At the PET-OMAD-S (machine-learned potential) level, GaAlO3 (Cm) (-1.5% biaxial strain in the (001) plane) shows a volume of 9.8 Å³/atom.
At the PBE+D3(BJ) level, ordered In0.5Ga0.5S (#6) shows a computed band gap of 1.05 eV.
According to DFT-PBE, Pt3NiSi4 (#6) has a formation energy of -0.63 eV/atom.
According to PBE0+D3(BJ), GeSiO4 (P21/c) has a computed band gap of 4.81 eV.
According to PW91, hexagonal ReB2 (P63/mmc) has a density of states within about 0.2 eV of the Fermi level of 0.212 states/eV per atom.
According to PET-OMat-S (machine-learned potential), TaMoCSi (#160) (-0.8% biaxial strain in the (0001) plane) has a volume of 13.6 Å³/atom.
According to DFT (LDA), Pb3S2Te (#139) (-0.5% uniaxial strain along [001]) has a mean transverse strain of 0.040 %.
At the DFT-r2SCAN level, Y2TiSiO7 (#8) shows a formation energy of -3.56 eV/atom.
According to SevenNet-l3i5 (machine-learned potential), HfRe2 (#194) (+0.75% biaxial strain in the (0001) plane) has an energy relative to the unstrained cell of 0.754 meV/atom and a mean in-plane stress, positive in tension of 0.906 GPa.
According to PET-OMat-S (machine-learned potential), RuPtGeSi (#4) has a formation energy of -0.39 eV/atom.
According to GLLB-SC, ordered W0.5Mo0.5O3 (#38) (at 1.5 GPa) (remark: doubtful) has a hole mass (harmonic mean over directions) of 1.635 m_e.
According to PET-OMat-S (machine-learned potential), ScAl2N3 (#156) (+2% biaxial strain in the (0001) plane, other dimensions held) has an energy relative to the unstrained cell of 11.46 meV/atom and a mean in-plane stress, positive in tension of 7.324 GPa.
At the SCAN level, CsBiMo2O8 (P-3m1) (on the lattice of CsInMo2O8) (remark: doubtful) shows a hole mass (harmonic mean over directions) of 1.747 m_e.
At the DFT-PBEsol level, ellisite (Tl3AsS3) (R3m) shows a hole mass (harmonic mean over directions) of 0.368 m_e.
According to MACE-MPA-0+D3(BJ) (machine-learned potential), Ca2TiPtO6 (#12) (+0.5% biaxial strain in the (010) plane) has an energy relative to the unstrained cell of 0.661 meV/atom and a mean in-plane stress, positive in tension of 1.863 GPa.
According to DFT-PBEsol, B20 NiSi has a lattice constant a of 4.469 Å, a density of 6.457 g/cm³, a mean distance to the nearest neighbour of 2.342 Å, a shortest distance from Ni to its first shell of neighbours of 2.342 Å and a longest distance from Ni to its first shell of neighbours of 2.421 Å. In experiments on NiSi (B31 (MnP type), Pnma), the density is 5.86 g/cm³.
According to DFT-PBEsol, C11b NbSi2 has a density of 5.700 g/cm³, a mean distance to the nearest neighbour of 2.669 Å, a lattice constant a of 3.255 Å, a lattice constant c of 8.199 Å and a mean distance from the Nb site to its 10 nearest neighbours of 2.691 Å. When NbSi2 (hexagonal, P6222) is measured, the density is 5.45 g/cm³.
According to HSE03, BaSnS3 (#194) has a computed band gap of 1.02 eV.
According to GFN1-xTB (tight binding), ordered CuI0.25Cl0.75 (#215) (remark: without LO-TO splitting) has a highest zone-center phonon of 238 cm-1.
At the DFT-PBE level, Mo2RhCoAl4 (#166) (at 12 GPa) (remark: doubtful) shows a magnetic moment of 0.33 μB/atom.
At the DFT-PBEsol level, Sr2PdO3 (#71) (-1% uniaxial strain along [001]) shows a computed smallest direct gap of 0.499 eV.
At the DFT-PBE level, cubic perovskite YAlO3 (#221) shows a volume of 10.2 Å³/atom. In experiments on YAlO3 (P63/mmc), the volume is 12.34 Å³/atom (diffraction).
At the DFT (LDA) level, cubic ZrO2 (Fm-3m) shows a shear modulus (Hill average) of 117.0 GPa, a Young's modulus (Hill average) of 306.6 GPa, an elastic constant C11 of 573.6 GPa, an elastic constant C12 of 118.3 GPa and an elastic constant C44 of 72.30 GPa. In the lab, ZrO2 (Fm-3m) shows a Young's modulus of 200 GPa (cubic, ceramic, 293 K), a C11 of 410 GPa (cubic, single crystal), a C12 of 110 GPa (cubic, single crystal) and a C44 of 60 GPa (cubic, single crystal). In the lab, ZrO2 (monoclinic, P21/c) shows a shear modulus of 97 GPa (polycrystal, extrapolated to zero porosity).
At the DFT-PBEsol level, ordered VSe0.5S0.5 (#12) shows a density of states within about 0.2 eV of the Fermi level of 0.992 states/eV per atom.
At the GLLB-SC level, Sn3SiS4Se4 (P-3m1) shows an electron effective mass of 0.44 m_e.
At the PBE+U level, LaCr4Cu3O12 (#71) shows a volume of 10.3 Å³/atom.
According to DFT-PBEsol, HfCoNiSi2 (I-4m2) (+1% uniaxial strain along [110]) has a mean transverse strain of -0.259 %.
At the DFT-PBEsol level, CsNa2CuSe2 (P4mm) (remark: doubtful) shows a hole mass (harmonic mean over directions) of 1.110 m_e.
At the BLYP level, cubic perovskite KPbBr3 (Pm-3m) shows an electron effective mass of 0.22 m_e.
According to DFT-PBEsol, thortveitite-type In2Ge2O7 (#12) (-2% uniaxial strain along [010]) has an electron effective mass of 0.24 m_e.
At the PBE+D3(BJ) level, BiGaSe2Te (#160) shows a volume of 26.6 Å³/atom.
At the AM05 level, Ga2AlPAs2 (#156) shows a computed smallest direct gap of 1.059 eV.